formula  symmetry  theory  remark  formation energy [eV per atom]  experiment
ordered Mg0.8Cd0.2O  Immm, no. 71  DFT-PBE  -  -2.29  -
HfZrAl6  Cmcm  SCAN  doubtful: it includes the strain energy of another functional's geometry  -0.47  -
CdHgS2  P3m1  DFT-PBEsol  -  -0.39  -
Al2In2Se5S  C2, no. 5  PET-MAD-S 1.6 (machine-learned potential)  -  -0.79  -
GaLaSe3  R3c, no. 161  DFT-PBE  -  -1.16  -
WTaTi2N2  P4mm, no. 99  DFT-PBEsol  -  -0.66  -
ordered RuGe0.5Si0.5  P2_1, no. 4  DFT (r2SCAN)  doubtful: it includes the strain energy of another functional's geometry  -0.45  -
Hf3Fe3PbGe2  P-62m  MS2  doubtful: it includes the strain energy of another functional's geometry  -0.29  -
VTi2N3  I4/mmm, no. 139  BLYP  doubtful: it includes the strain energy of another functional's geometry  -1.42  -
Na3N  P6/mmm  SevenNet-l3i5 (machine-learned potential)  -  0.23  -
ScLaAs2O8  I-4m2, no. 119  MACE-MPA-0 (machine-learned potential)  -  -2.42  -
NiAsSe  P2_13, no. 198  DFT-PBE  -  -0.29  -
CsH2AsO4  P2_1/m, no. 11  MACE-MPA-0+D3(BJ) (machine-learned potential)  -  -1.58  -
ordered Hg0.4Zn0.6S  R3m, no. 160  DFT (LDA)  doubtful: it includes the strain energy of another functional's geometry  -0.64  -
MnP-type PtSi  -  PET-OMat-S (machine-learned potential)  -  -0.67  formation enthalpy -120 kJ/mol, or -0.62 eV/atom (298.15 K)
Y3TaO7  Cmcm  DFT-PBE  -  -3.45  -